Simulation summary

We ran r²SCAN+rVV10 on Na2Hg2S3 (I213) and found that its V/N is 30.4 Å³/atom.

When LuBiF6 (Pmc2_1) is calculated with DFT-r2SCAN, the V/N is 12.8 Å³/atom.

We ran DFT-r2SCAN on Cs4PbO4 (Cmcm) and found that its V/N is 27.2 Å³/atom. Measurements on Cs4PbO4 (P21/c) find a volume of 26.64 Å³/atom (diffraction).

When orthorhombic chromium vanadate (Cmcm) is calculated with DFT-PBE, the V/N is 11.8 Å³/atom. Experiment gives it a volume of 11.38 Å³/atom (diffraction).

When MgPdF6 (P2_1/c) is calculated with r²SCAN+rVV10, the V/N is 12.4 Å³/atom. When MgPdF6 (R-3) is measured, the volume is 12.06 Å³/atom (diffraction).

When Eu2CoRhN2 (Pmmm) is calculated with DFT-r2SCAN, the V/N is 16.5 Å³/atom.

When Li7Zn6Pb3 (P-43m) is calculated with DFT-r2SCAN, the V/N is 16.9 Å³/atom.

We ran DFT-r2SCAN on WGe2 (I4/mmm) and found that its V/N is 15.1 Å³/atom.

When GaGe2 (Imm2) is calculated with DFT-r2SCAN, the V/N is 23.1 Å³/atom.

When MnCo6 (R-3) is calculated with DFT-r2SCAN, the V/N is 11.2 Å³/atom.

We ran r²SCAN+rVV10 on orthorhombic GeS (Pnma) and found that its V/N is 21.1 Å³/atom. Experiment gives GeS (Pnma) a volume of 20.54 Å³/atom (diffraction).

When LiEuAs (P-62m) is calculated with DFT-r2SCAN, the V/N is 22.5 Å³/atom.

We ran DFT-r2SCAN on barium indium tantalate (P4/mmm) and found that its V/N is 14.4 Å³/atom.

When Mn3Fe2O2F8 (Pnnm) is calculated with r²SCAN+U, the V/N is 12.2 Å³/atom.

We ran DFT-r2SCAN on KYbO2 (R-3m) and found that its V/N is 15.4 Å³/atom.

When La5C2I9 (Iba2) is calculated with r²SCAN+rVV10, the V/N is 36.3 Å³/atom.

We ran DFT-PBE on LaCdTl (P6_3mc) and found that its V/N is 29.0 Å³/atom.

We ran HSEsol on Li2CdS2 (P-4m2) and found that its V/N is 18.7 Å³/atom.

When CdRe3N6 (R3) is calculated with DFT-PBE, the V/N is 13.3 Å³/atom.

When Li4Eu3GeAs2 (R-3m) is calculated with r²SCAN+rVV10, the V/N is 20.8 Å³/atom.

When RbCaAs (P4/nmm) is calculated with r²SCAN+rVV10, the V/N is 34.4 Å³/atom.

When KSn2IrS6 (C2/m) is calculated with DFT-r2SCAN, the V/N is 27.0 Å³/atom.

We ran r²SCAN+rVV10 on TlScThF8 (Amm2) and found that its V/N is 15.6 Å³/atom.

When LaBiTe (Pnma) is calculated with DFT-r2SCAN, the V/N is 33.3 Å³/atom.

When KFe2F7 (Cmc2_1) is calculated with r²SCAN+U, the V/N is 14.7 Å³/atom.

We ran r²SCAN+rVV10 on Gd2Lu3P4 (R-3m) and found that its V/N is 23.4 Å³/atom.

We ran DFT-r2SCAN on BiReO4 (Cmcm) and found that its V/N is 13.3 Å³/atom. Measurements on it find a volume of 13.20 Å³/atom (diffraction).

We ran DFT-r2SCAN on Na6MgSeS3 (P6_3mc) and found that its V/N is 22.7 Å³/atom.

When germanium (P-3m1) is calculated with DFT-r2SCAN, the V/N is 22.8 Å³/atom. Experiment gives Ge (Fd-3m) a volume of 22.63 Å³/atom (diffraction).

We ran DFT-r2SCAN on NaBeBP2 (I-4m2) and found that its V/N is 15.0 Å³/atom.

When o-zirconium(IV) nitride is calculated with DFT-r2SCAN, the V/N is 12.4 Å³/atom. When Zr3N4 (I-43d) is measured, the volume is 10.94 Å³/atom (diffraction).

We ran DFT-r2SCAN on LiCrH2O (Imm2) and found that its V/N is 9.3 Å³/atom.